Volume: calculated and measured

K2B12H12 (Fm-3)
- calculated, r2SCAN meta-GGA: 11.29 Å³/atom
- calculated, r2SCAN+rVV10: 10.86 Å³/atom
- expt.: 11.55 Å³/atom (diffraction)

NaBe2(BO3)F2 (C2)
- calculated, r2SCAN+rVV10: 10.14 Å³/atom
- calculated, r2SCAN meta-GGA: 10.47 Å³/atom
- expt.: 10.66 Å³/atom (diffraction)

EuMg2Sb2 (P-3m1)
- calculated, r2SCAN meta-GGA: 29.51 Å³/atom
- calculated, HSE06 hybrid DFT: 29.89 Å³/atom
- calculated, DFT-LDA: 27.29 Å³/atom
- calculated, DFT (PBE): 29.66 Å³/atom
- calculated, DFT (PBEsol): 28.34 Å³/atom
- expt.: 29.49 Å³/atom (diffraction)

Ba2NiWO6 (Fm-3m)
- calculated, PBE0: 13.12 Å³/atom
- calculated, r2SCAN meta-GGA: 13.16 Å³/atom
- calculated, HSE06 hybrid DFT: 13.12 Å³/atom
- calculated, DFT (PBEsol): 12.84 Å³/atom
- calculated, DFT-LDA: 12.41 Å³/atom
- expt.: 13.12 Å³/atom (diffraction)
- expt.: 13.11 Å³/atom (diffraction)

BiBO3 (P21/c)
- calculated, HSE06 hybrid DFT: 13.39 Å³/atom
- calculated, r2SCAN meta-GGA: 13.13 Å³/atom
- calculated, DFT (PBEsol): 13 Å³/atom
- calculated, PBE0: 13.28 Å³/atom
- calculated, HSE06+D3: 12.82 Å³/atom
- expt.: 13.07 Å³/atom (diffraction)

PbC12N4H10Br2 (P-1)
- calculated, r2SCAN+rVV10: 13.18 Å³/atom
- expt.: 13.54 Å³/atom (100 K, diffraction)

K3Nb2S11 (C2/c)
- calculated, r2SCAN+rVV10: 25.87 Å³/atom
- calculated, DFT (PBEsol): 25.82 Å³/atom
- calculated, PET-OMAD-S (machine-learned potential): 25.83 Å³/atom
- expt.: 26.06 Å³/atom (diffraction)

RbSn (I41/acd)
- calculated, HSE06 hybrid DFT: 42.83 Å³/atom
- calculated, r2SCAN meta-GGA: 42.38 Å³/atom
- expt.: 41.50 Å³/atom (295 K, diffraction)

Pr2AuP3 (Pnma)
- calculated, r2SCAN meta-GGA: 22.41 Å³/atom
- expt.: 21.60 Å³/atom (diffraction)

Rb5LiNiSi2O8 (C2/c)
- calculated, r2SCAN+U: 17.52 Å³/atom
- expt.: 17.51 Å³/atom (diffraction)

zinc-blende GaAs (F-43m)
- calculated, PBE0: 22.86 Å³/atom
- calculated, DFT (PBEsol): 22.69 Å³/atom
- calculated, r2SCAN meta-GGA: 22.75 Å³/atom
- calculated, HSE06 hybrid DFT: 22.94 Å³/atom
- calculated, DFT-LDA: 22.21 Å³/atom
- expt.: 22.59 Å³/atom (diffraction)

SmCoGa4 (Cmcm)
- calculated, r2SCAN+rVV10: 16.94 Å³/atom
- calculated, r2SCAN meta-GGA: 17.12 Å³/atom
- calculated, DFT (PBE): 17.65 Å³/atom
- expt.: 17.32 Å³/atom (293 K, diffraction)

Dy2Hf2Mo7O28 (C2/c)
- calculated, r2SCAN meta-GGA: 16.7 Å³/atom
- expt.: 16.45 Å³/atom (diffraction)

TiS2 (P-3m1)
- calculated, r2SCAN meta-GGA: 20.2 Å³/atom
- calculated, DFT (PBE): 22.2 Å³/atom
- calculated, vdW-DF-cx: 18.5 Å³/atom
- calculated, DFT-LDA: 17.26 Å³/atom
- calculated, optB88-vdW: 19.27 Å³/atom
- expt.: 19.14 Å³/atom (diffraction)
- expt.: 18.96 Å³/atom (diffraction)

C5H5NICl (P21/m)
- calculated, PET-MAD-S 1.6+D3(BJ) (machine-learned potential): 14.05 Å³/atom
- calculated, r2SCAN+D3(BJ)-ATM+SOC: 14.09 Å³/atom
- calculated, PET-OMAD-S+D3(BJ) (machine-learned potential): 13.12 Å³/atom
- calculated, r2SCAN+D4: 14.12 Å³/atom
- calculated, r2SCAN+D3(BJ)-ATM: 14.09 Å³/atom
- expt.: 14.63 Å³/atom (295 K, diffraction)

Lu7Te (Cmcm)
- calculated, r2SCAN meta-GGA: 28.1 Å³/atom
- calculated, r2SCAN+rVV10: 27.62 Å³/atom
- expt.: 28.38 Å³/atom (diffraction)